Simulation summary

DFT (PBEsol) gives monoclinic PbCd4S3Se2 (C2/m, No. 12) an energy of formation of -0.52 eV per atom.

DFT-LDA predicts that rhombohedral AuAlS2 (R3m, No. 160) has an energy of formation of -0.66 eV per atom.

r²SCAN+rVV10 predicts that tetragonal C5H12O4 (I-4, No. 82) has an energy of formation of -0.53 eV per atom. As measured, C5H12O4 (I-4) has a formation enthalpy of -920.5 kJ/mol, or -0.4543 eV/atom (combustion calorimetry).

DFT-LDA predicts that cubic Ca3RhO6 (Fm-3m, No. 225) (remark: doubtful: it includes the strain energy of another functional's geometry) has an energy of formation of -2.36 eV per atom.

DFT (PBEsol) gives Y2Cu2Ga (Cmmm) an energy of formation of -0.42 eV per atom.

DFT (PBEsol) gives orthorhombic Nb6MoCo5 (Immm, No. 71) an energy of formation of -0.04 eV per atom.

DFT (PBEsol) gives hexagonal BaHgBi (P6_3/mmc, No. 194) an energy of formation of -0.65 eV per atom.

vdW-DF2 predicts that rhombohedral Y3ScO6 (R-3, No. 148) (remark: doubtful: it includes the strain energy of another functional's geometry) has an energy of formation of -3.96 eV per atom.

SevenNet-0 (machine-learned potential) predicts that orthorhombic CrPd2 (Fmmm, No. 69) has an energy of formation of 0.01 eV per atom.

r2SCAN meta-GGA gives monoclinic CuMoO4 (C2/c, No. 15) an energy of formation of -1.68 eV per atom. As measured, CuMoO4 (P-1) has a formation enthalpy of -225 kcal/mol, or -1.63 eV/atom (298 K).

SevenNet-l3i5 (machine-learned potential) gives monoclinic La4SiGe3 (Cm, No. 8) an energy of formation of -0.82 eV per atom.

SevenNet-l3i5 (machine-learned potential) gives rhombohedral Sb2Se3 (R-3m, No. 166) (remark: doubtful: it includes the strain energy of another functional's geometry) an energy of formation of -0.25 eV per atom. When Sb2Se3 (Pnma) is measured, the formation enthalpy is -128.7 kJ/mol (298.15 K, weighted average of two determinations, calorimetry).

TPSS gives rhombohedral PdAu (R-3m, No. 166) an energy of formation of -0.06 eV per atom.

HSE06 hybrid DFT predicts that tetragonal Lu2SnTe (I-42d, No. 122) (remark: doubtful: it includes the strain energy of another functional's geometry) has an energy of formation of -0.57 eV per atom.

HSE06 hybrid DFT gives triclinic Sc4AsTeSe3 (P-1, No. 2) (ordered, space group P-1, 39% unlike pairs) (remark: doubtful: it includes the strain energy of another functional's geometry) an energy of formation of -1.67 eV per atom.

r2SCAN meta-GGA predicts that tetragonal Ca2MgNi4Sn3 (P-4m2, No. 115) has an energy of formation of -0.36 eV per atom.

DFT (PBEsol) gives trigonal MgNb2O6 (P-31m, No. 162) an energy of formation of -2.74 eV per atom. Measurements on MgNb2O6 (Pbcn) find a formation enthalpy of -2576 kJ/mol (powder, DSC heat of reaction of MgO with Nb2O5).

DFT (PBEsol) predicts that SrMn7O12 (Im-3) has an energy of formation of -1.89 eV per atom.

rMS-RPBEl gives trigonal WSn4C5 (P3m1, No. 156) an energy of formation of 0.88 eV per atom.

SCAN predicts that trigonal Li2PbF6 (P321, No. 150) (remark: doubtful: it includes the strain energy of another functional's geometry) has an energy of formation of -2.58 eV per atom.

optB88-vdW gives tetragonal SrNiSn2Ge (I4mm, No. 107) (remark: doubtful: it includes the strain energy of another functional's geometry) an energy of formation of -0.47 eV per atom.

DFT (PBEsol) gives rhombohedral Ti2Mo2C3 (R-3m, No. 166) an energy of formation of -0.40 eV per atom.

RPA@r²SCAN predicts that tetragonal Sc4RhCo3 (P4/mmm, No. 123) (remark: doubtful: it includes the strain energy of another functional's geometry) has an energy of formation of -0.48 eV per atom.

PET-OMat-S (machine-learned potential) gives Ti2W5 (C2/m) an energy of formation of -0.05 eV per atom.